| compound | symmetry | case | method | remark | result | experiment |
|---|---|---|---|---|---|---|
| Mg3Cd4SeTe6 | Cm | +2% biaxial strain in the (001) plane, other dimensions held | PBEsol | - | average in-plane normal stress (+ tensile, − compressive) 1.659 GPa | - |
| LiBi | P4/mmm | - | PET-OMAD-S (machine-learned potential) | - | average volume per atom 23.1 Å^3/atom | - |
| HgZnSbI | P3m1, no. 156 | - | PBE | - | theoretical band gap 0.00 eV | - |
| delta-gallium monoselenide | P6$_{3}$mc, no. 186 | +1.2% (0001) biaxial strain | r2SCAN+D3(BJ)-ATM | doubtful | ε$_{∞}$ (isotropic average) 6.787; direction-averaged n(0) 2.605 | unstrained GaSe (phase not stated): electronic permittivity 7 (single crystal, optical dielectric constant), refractive index 2.75 (single crystal, at 1547 nm) |
| MnCoPdNi | Pmm2, no. 25 | +2% biaxial strain parallel to (010), zero out-of-plane strain | PBEsol | - | density of states within about 0.2 eV of the Fermi energy 0.820 states/eV per atom; avg. Fermi velocity v$_{F}$ 2.731 10⁵ m/s; spin polarization P close to the Fermi level -53.60 %; maximum site-projected spin moment 3.426 μB; average in-plane normal stress (+ tensile, − compressive) 7.101 GPa | - |
| BaMgSeTe | R3m, no. 160 | - | SevenNet-l3i5+D3(BJ) (machine-learned potential) | - | lowest optical phonon frequency at Γ (imaginary shown as negative) 76.33 1/cm | - |
| KMgYN$_{2}$ | P-4m2, no. 115 | pressure: 4 GPa | PBEsol | doubtful | hole effective mass m$_{h}$* harmonically averaged over directions 2.610 mₑ | - |
| tungsten mononitride | Fm-3m, no. 225 | - | rSCAN | - | formation energy per atom 0.25 eV per atom | WN (δ, WC-type, P-6m2): formation enthalpy -24.5 kJ/mol (298 K) |
| MoSeTe | - | sheet, +0.5% biaxial strain in its plane | PBE | - | strain-induced change in total energy 0.470 meV atom⁻¹; average in-plane stress (tensile positive) 0.572 N/m | - |
| WPtS$_{4}$ | - | free-standing 2D crystal | HSE06 | doubtful: this k-mesh is coarse for a metal | WF 4.75 eV | - |
| ordered Ca$_{0.5}$Sr$_{0.5}$FI | R-3m, no. 166 | - | PET-MAD-S 1.6+D3(BJ) (machine-learned potential) | - | shear modulus (VRH average) 9.93 GPa; VRH Young's modulus 26.05 GPa; C$_{11}$ 66.55 GPa; C$_{12}$ 18.06 GPa; C$_{13}$ 9.55 GPa; C$_{33}$ 25.21 GPa | - |
| titanium orthosilicate | P2, no. 3 | strained +1.5% in shear between [100] and [001] | r2SCAN | doubtful | hole effective mass m$_{h}$* harmonically averaged over directions 2.306 mₑ | - |
| ordered Ba$_{0.5}$Ca$_{0.5}$MnO$_{3}$ | P4/mmm, no. 123 | - | PBE | not the ground state | total magnetic moment per atom 0.60 μ_B/atom | - |
| AuIn$_{2}$ | R3m, no. 160 | uniaxial strain ∥ [0001]: +1.5% | PET-OMAD-S (machine-learned potential) | - | strain-induced change in total energy 0.967 meV atom⁻¹; uniaxial normal stress (compression negative) 1.048 GPa | - |
| SnGePCl | - | free-standing 2D crystal, biaxial strain ε$_{∥}$ = +0.75% | rev-vdW-DF2 | - | strain-induced change in total energy 0.534 meV atom⁻¹; average in-plane stress (tensile positive) 0.459 N/m | - |
| vacancy-ordered double perovskite caesium hexachloromolybdate(IV) | - | - | MACE-MPA-0 (machine-learned potential) | - | average volume per atom 34.8 Å^3/atom | volume 29.58 Å³/atom (293 K, diffraction) |
| AuCu$_{9}$Sn$_{2}$ | P3m1, no. 156 | - | optB88-vdW | doubtful: it includes the strain energy of another functional's geometry | formation energy per atom 0.24 eV per atom | - |
| TaTiSi | P3$_{2}$12, no. 153 | - | PET-OMat-S (machine-learned potential) | - | bulk modulus B 165 GPa | - |
| KCdLuH$_{6}$ | P3m1, no. 156 | - | SevenNet-0 (machine-learned potential) | doubtful: it relaxed to a cell whose proportions differ from the given one's by over 8%; without LO-TO splitting | top zone-centre optical mode 1661 1/cm | - |
| Y3Ru | Pnma | -3% biaxial strain in the (001) plane, other dimensions held | PET-MAD-S 1.6 (machine-learned potential) | - | strain-induced change in total energy 19.40 meV atom⁻¹; average in-plane normal stress (+ tensile, − compressive) -4.152 GPa | - |
| ordered Ge$_{0.1}$Si$_{0.9}$ | R3m, no. 160 | uniaxial strain ∥ [0001]: -1.6% | PET-OMAD-S (machine-learned potential) | - | average volume per atom 20.1 Å^3/atom | - |
| PdCo2Ni | P21/m | -1% biaxial strain in the (100) plane | EAM (force field) | - | strain-induced change in total energy 1.912 meV atom⁻¹; average in-plane normal stress (+ tensile, − compressive) -2.514 GPa | - |
| In$_{2}$BP$_{2}$As | Imm2, no. 44 | - | PET-OMAD-S (machine-learned potential) | - | average volume per atom 20.8 Å^3/atom | - |
| ordered Sn$_{0.5}$Ge$_{0.5}$Se$_{0.25}$S$_{0.25}$Te$_{0.5}$ | Pm, no. 6 | -3% (001) biaxial strain | LDA | - | average volume per atom 24.4 Å^3/atom | - |